DFT results

Ga2Al2SnO8 (space group C2/m), +2% biaxial strain in the (001) plane by PBEsol => volume 11 Å3/atom
Pb2SSe (space group Pmn2_1) by r2SCAN0 => calculated electronic band gap 1.7 eV [experimental value: PbS0.5Se0.5 (alloy, Fm-3m): band gap 0.33 eV (300 K)]
Co2Ni3Cu2 (space group Cm) by r²SCAN => near-Fermi-level density of states (DOS, window half-width ≈ 0.2 eV) 0.894 states/eV per atom, electron spin polarization in an energy window around EF -67.25 %, maximum local spin moment 1.979 Bohr magnetons
MgCd2STe2 (space group Imm2), (100) plane strained biaxially by +2% by LDA => strain-induced change in total energy 5.174 meV atom⁻¹, average in-plane stress (tensile positive) 1.446 GPa
nickel (space group I4/mmm), at 4 GPa by LDA (remark: doubtful) => magnetization M 0.6 μB per atom [experimental value: Ni (Fm-3m) at ambient pressure: saturation moment per atom 0.604 μB (extrapolated to 0 K)]
CdHgTe2 (space group P3m1) by r²SCAN => volume 35 Å3/atom
CdZn4S4Se (space group R3m) by mBJ => hole eff. mass (directional harmonic avg.) 0.561 m0
LiMnAs (space group P4/nmm) by LDA => magnetization M 0.0 μB per atom
Re2Mo2S3Te5 (space group Pm) by r2SCAN+D3(BJ) => density ρ 7.857 g cm⁻³, mean distance to the closest neighbouring atom 2.518 Å, a-axis length 5.964 Å, unit-cell parameter b 3.308 Å, cell length c 13.91 Å, lattice angle β of the conventional cell 91.00 deg
CdHg2Te3 (space group Imm2) by PBEsol => a-axis length 4.611 Å, unit-cell parameter b 13.81 Å, cell length c 6.498 Å, density ρ 7.195 g cm⁻³, mean distance to the closest neighbouring atom 2.816 Å, shortest Cd–neighbor distance in the first coordination shell 2.813 Å
GeSiN2O (space group Cm), -3% uniaxial strain along [100], other dimensions held by PBE+D3 (remark: doubtful) => hole eff. mass (directional harmonic avg.) 4.148 m0
In4N3As (space group Pmm2), at 5 GPa by PET-OMat-S (machine-learned potential) => volume 18 Å3/atom
zinc-blende SiGe by PET-OMat-S (machine-learned potential) => Hill-averaged shear modulus GH 53.24 GPa, E_Hill 128.3 GPa, elastic stiffness constant C11 125.0 GPa, elastic stiffness constant C12 46.10 GPa, elastic stiffness constant C44 65.08 GPa, ν_VRH 0.205
GeSi5N8 (space group Pm) by PW91 => hole eff. mass (directional harmonic avg.) 1.103 m0
Na4FeO3 (space group Cc), uniaxial strain ε = +1% along [001] by revTPSS => maximum local spin moment 3.360 Bohr magnetons
Ba5Si3 (space group I4/mcm) by MS2 => calculated electronic band gap 0.0 eV